Computed values

formula	symmetry	case	theory	remark	result	observed
Ge2Bi2Se5	-	substitutional Br on the Se site (Br_Se) (next to 3 Bi) in a sheet, 5% Br-doped	HSE06	-	theoretical gap between filled and empty levels 0.000 eV	-
Cu2ZnO3	Pmmn	-	r2SCAN	-	formation energy -0.94 eV/atom	-
Ta2O5	Cmmm	substitutional Re on the Ta site (Re_Ta), 1 of 8 replaced	HSE06	doubtful: it includes the strain energy of another functional's geometry	substitution energy 6.09 eV	-
MgCdS2	Pna21	(010) surface plane, 8.1-Å-thick slab	HSE12	-	theoretical band gap 3.97 eV	-
LaPd4B	P6/mmm	neutral vacancy on the Pd sublattice (V_Pd) (6-fold site), vs. pure elements, 36 atoms/cell	r2SCAN+SOC	doubtful: it includes the strain energy of another functional's geometry	formation energy 1.55 eV	-
Co2AlSi2	P-3m1	(10-10) surface plane, 13.5-Å-thick slab	HSE06	doubtful: it includes the strain energy of another functional's geometry	surface energy 2.51 J/m2	-
CrPd4Au4	I4/mmm	-	PBEsol	not the ground state	theoretical band gap 0.00 eV	-
FeGe2	-	(100)-oriented slab, t ≈ 9 Å, outermost Ge atoms replaced with Sn	PBEsol	-	density of states within about 0.2 eV of the Fermi level 0.769 states/eV per atom; spin polarisation near the Fermi level -24.75 %; largest spin moment on one atom 1.420 μB	-
CdInPS	R3m	-	r2SCAN	-	lattice constant a 4.164 Å; lattice constant c 20.47 Å	-
Mg6InAl	P4/mmm	-	PET-MAD-S 1.6 (machine-learned potential)	-	formation energy -0.06 eV/atom	-
Ga3P2As	P63mc	neutral vacancy on the P sublattice (V_P) (site 1 of 2), supercell size: 36 atoms	r2SCAN	-	mean outward shift of the defect site's first shell of neighbours -0.212 Å; largest shift of a host atom 0.527 Å	-
Pd7Cu4In	P-1	(001) surface plane, 19.8-Å-thick slab	HSE06	-	work function 4.78 eV	-
TaGa2Al	I4/mmm	(100) surface plane, 11.4-Å-thick slab	PBEsol	-	work function 4.33 eV	-
TiVO4	C2/m	(001) surface, 18.5 Å film	HSE06	-	largest spin moment on one atom 0.781 μB	-
InGa5P6	Pmm2	neutral vacancy on the P sublattice (V_P) (site 1 of 4), supercell size: 24 atoms	PBEsol	-	theoretical gap between filled and empty levels 0.000 eV	-
WRu2Si	P4/mmm	(110) surface plane, 4.0-Å-thick slab	r2SCAN+SOC	-	surface energy 2.77 J/m2	-
CsAuSe3	C2/c	(110) surface, 11.0 Å film	PBEsol	-	surface energy 0.18 J/m2	-
Rb2Se5	C2/m	-	r2SCAN	-	volume 31.7 Å³/atom	Rb2Se5 (P212121): volume 32.22 Å³/atom (diffraction)
Ta4Pt5Zn	P4/mmm	-	HSE06	-	density of states within about 0.2 eV of the Fermi level 0.332 states/eV per atom	-
BaNi2Ge	R-3m	(11-20) surface plane, 8.2-Å-thick slab	TASK	-	work function 2.38 eV	-
cubic VN	-	-	r2SCAN	-	density of states within about 0.4 eV of the Fermi level 0.855 states/eV per atom; shear modulus (Hill average) 177.5 GPa; Young's modulus (Hill average) 453.1 GPa; elastic constant C11 663.2 GPa; elastic constant C12 174.8 GPa; elastic constant C44 143.1 GPa	shear modulus 159 GPa (isotropic average), Young's modulus 380 GPa (cubic, 298 K); VN (Fm-3m): C11 533 GPa (film, line-focus acoustic microscopy); VN (cubic, Fm-3m): C12 121 GPa (epitaxial single-crystal film on MgO(001), 1.2 um thick, SAW velocity directional variation), C44 138 GPa (epitaxial single-crystal film on MgO(001), 1.2 um thick, SAW velocity directional variation)
Ag3La2GaO6	C2/m	-	r2SCAN	-	mean electron effective mass 0.63 m_e	-
Sc4TiO4Se4	C2/m	(110) surface plane, 10.1-Å-thick slab	PBEsol	-	electron affinity 4.96 eV	-
Sc2SbTe	R3m	neutral vacancy on the Sc sublattice (V_Sc) (site 1 of 2), vs. pure elements, 28 atoms/cell	SevenNet-0 (machine-learned potential)	-	formation energy 1.52 eV	-